First-principles data

B3P2As (space group #36) was studied in r2SCAN, where its calculated band gap equals 1.25 eV.

YLuO3 (space group R-3c) was studied in HSE06@PBE, where its calculated band gap equals 5.38 eV.

Within r2SCAN, Sb2SiWO8 (space group Pm) is found to have a calculated band gap of 2.23 eV.

ScAlP2 (space group #156) (pressure: 4 GPa) was studied in HSEsol, where its calculated band gap equals 2.40 eV.

Within PBEsol, CoIrNi2Si8 (space group #166) is found to have a calculated band gap of 0.00 eV.

Within PBE+D4, 2H-indium monoselenide (space group #194) (pressure: 2 GPa) is found to have a calculated band gap of 0.47 eV. As measured, InSe (P63/mmc) has a band gap of 1.34 eV (as the energy of the lowest free exciton, at 17 K, by optical absorption, on a single crystal).

A 2D slab of ordered Ge0.5Sn0.5Se2 (strained +1.6% along both in-plane axes) was studied in PBE0@PBE, where its calculated band gap equals 1.59 eV.

Within HSE06@PBE, ordered Ge0.5Si0.5O2 (space group #14) (under biaxial strain of +2.4% in the (010) plane) is found to have a calculated band gap of 4.08 eV.

Ba3AsPO8 (space group #160) (+1.5% strain applied along the [0001] axis) was studied in PBE, where its calculated band gap equals 4.09 eV.

Mn2SeTe (space group P-6m2) (-0.8% biaxial strain in the (0001) plane) was studied in r2SCAN, where its calculated band gap equals 0.53 eV. In experiments on Mn2SeTe (alloy, P63mc), the band gap is 2.7 eV (film, UV-visible optical transmission).

In2GaAlO6 (space group R3) (-2.25% uniaxial strain along [1-100]) was studied in HSE06@PBE, where its calculated band gap equals 3.80 eV.

CuAgInSn (space group #156) (under biaxial strain of +2% in the (10-10) plane) was studied in PBEsol, where its calculated band gap equals 0.00 eV.

In3GaP3As (space group #25) (under biaxial strain of +2.4% in the (001) plane) was studied in HSE06@PBE, where its calculated band gap equals 1.03 eV.

BaPbTiO4 (space group #107) was studied in GW (G0W0@PBE), where its calculated band gap equals 3.14 eV.

Within PBEsol, MgSnZn4O6 (space group #156) (remark: doubtful: the gap is so narrow that the bands may be crossed or inverted) is found to have a calculated band gap of 0.10 eV.

Within HSE06@PBE, ordered Ge0.25Si0.75O2 (space group #12) (+2% biaxial (010) strain at constant perpendicular cell length) is found to have a calculated band gap of 5.61 eV.